DFT results

Sc₃AlInN₅ in #8 by GGA-PBEsol → energy of formation -1.4 eV per atom
diamond cubic silicon by GGA-PBEsol → volume 20 Å³ per atom [lab value: volume 20.02 Å³/atom (diffraction)]
MnFePtNi₉ in #99 by r²SCAN (remark: doubtful: it includes the strain energy of another functional's geometry) → energy of formation -0.1 eV per atom
WMoS₄, two-dimensional (2D) nanosheet, biaxially strained in-plane by +1% by GGA-PBEsol → lattice constant a 3.175 Å, lattice constant b 5.499 Å, height between the outermost atoms 3.104 Å
ScTe in P63/mmc, Y substituting for Sc, 25% Y by LDA → density of states within about 0.4 eV of the Fermi level 0.522 states/eV per atom
BiSbSeTe2 in P2/m by r²SCAN → hole mass (harmonic mean over directions) 0.131 m_e
Au₂PbP₂ in #63, neutral phosphorus-on-gold antisite (3-fold site), 30-atom cell, μi = μi(pure element) by rev-vdW-DF2 (remark: doubtful: it includes the strain energy of another functional's geometry) → defect formation energy 1.0 eV
Pb₂TeSe, two-dimensional (2D) nanosheet by r²SCAN → ionization potential 4.5 eV
As₂Se₃ (arsenic triselenide) in #14, two-dimensional (2D) nanosheet, N = 3 layers by PBE+D3 → ionization potential 5.1 eV
rock salt lanthanum antimonide, neutral native antimony interstitial, 32-site supercell, μ_La at the La-rich limit by GGA-PBE → defect formation energy 5.2 eV
HfTe₂ (hafnium ditelluride) in #227, (001) face, d_slab = 14.1 Å by GGA-PBEsol → surface energy 0.5 J/m²
InGaAl₂Sb₄ in #8, (010) face, d_slab = 6.6 Å by HSE → electron affinity 4.5 eV
GaAlO3 in R32 by GGA-PBE (remark: doubtful: it includes the strain energy of another functional's geometry) → energy of formation -2.4 eV per atom
Zn₅S₃SeTe in #8 by PBE0@PBE → calculated widest gap near the Fermi level 1.791 eV, calculated gap between filled and empty levels 1.791 eV
Nb₃MoCN₂ in #107, neutral nitrogen-on-carbon antisite, 35-atom host supercell by r²SCAN → mean outward shift of the defect site's first shell of neighbours 0.032 Å, largest shift of a host atom 0.250 Å
Li₂MnCoAs₂ in #115, (001) face, d_slab = 18.7 Å by MACE-MPA-0 (machine-learned potential) → surface energy 0.3 J/m²
Y₄As₂S₃ in #187 by r²SCAN → volume 26 Å³ per atom
ReSTe in #216, (001) face, d_slab = 10.0 Å by LDA → work function 4.7 eV
ZrTiO4 in I-4m2 by LDA → volume 13 Å³ per atom
Li₂CN₂ (lithium cyanamide) in #139, (100) face, d_slab = 5.6 Å by GGA-PBE → electron affinity 1.5 eV
L21 LaCu₂In, (110) face, d_slab = 4.8 Å by PBE+D4 → calculated band gap 0.0 eV
V₂SnPtS₄Se₄, two-dimensional (2D) nanosheet by GGA-PBE → net moment 0.2 μB per atom
Mo₄BCP₂ in #164, chlorine-for-phosphorus substitution, 1 in every 8 substituted by GGA-PBE → substitution energy 0.9 eV
Ga₃NAs₂ in #156, silicon-for-arsenic substitution (site 2 of 2), 1 in every 8 substituted by PBE+D3(BJ) → density of states within about 0.4 eV of the Fermi level 0.136 states/eV per atom
In₄GaSb₅ in #44, (100) face, d_slab = 9.1 Å by GGA-PBEsol → surface energy 0.5 J/m²
ε-InSe in P-6m2, sheet, 1 layer by PBE+D3 → cleavage energy 0.3 J/m²
NbMoSe₄ in #8, two-dimensional (2D) nanosheet, 1L nanosheet by PBE+D3(BJ) → cleavage energy 0.6 J/m²
Au2CuSn3 in P63/mmc, Ga substituting for Au, 25% Ga by GGA-PBEsol (remark: doubtful) → density of states within about 0.4 eV of the Fermi level 0.400 states/eV per atom
Ge₅Si₃ in #156, arsenic-for-germanium substitution (site 4 of 5), 1 in every 45 substituted by r²SCAN (remark: doubtful) → substitution energy 0.5 eV
Hf₄Zr₂Ni₃Pt₃Ge₆ in #25 by PBE0 → calculated band gap 1.3 eV
CdGeBr₄Cl₂, two-dimensional (2D) nanosheet by optB88-vdW → ionization potential 7.1 eV
LiNO₃ (lithium nitrate) in #167, cobalt-for-lithium substitution, 1 in every 8 substituted by PW91 (remark: doubtful: it includes the strain energy of another functional's geometry) → substitution energy 4.0 eV